formula  symmetry  case  theory  result  experiment
GeSi3O8  Cmmm  (001) in-plane biaxial strain of +0.8%  GLLB-SC  calculated band gap 6.3 eV  -
CoFe  Pm-3m  -  PBE  net moment 2.3 μB/atom  saturation moment per atom 2.35 μB (CuZn type, 0 K, ordered state)
HfZrO4  Pmmn  at 8 GPa  LDA+U  volume 10 Å³/atom  -
PdPtGeSi  Pm  at 7.5 GPa  PBE  density of states at the Fermi level 0.246 states/eV per atom  -
W4Se5Te3  P3m1  -3.6% equibiaxial strain in (0001), other strain components zero  PBE+D3(BJ)  mean electron mass 0.37 m_e  -
Lu5Fe2B2C5  Cmmm  -  PBE  energy of formation -0.2 eV/atom  -
CoNi3Si8  Pm-3m  -0.75% biaxial strain in the (001) plane  PBEsol  calculated band gap 0.0 eV  -
K6Cl5I  Cmmm  -  PET-OMAD-S (machine-learned potential)  lowest optical phonon at the zone centre (negative if imaginary) 30.86 cm⁻¹  -
PtPdSi2  P2_1/m  -  PBE  volume 15 Å³/atom  -
LiAgGeO3  Pmm2  +1% strain applied along the [001] axis  HSE06@PBE  calculated smallest direct gap 2.523 eV  -
SrSn3  Pm-3m  -  SevenNet-l3i5 (machine-learned potential)  volume 29 Å³/atom  -
bcc Fe  Im-3m  -  PBEsol  volume 11 Å³/atom  volume 11.78 Å³/atom (298 K, diffraction)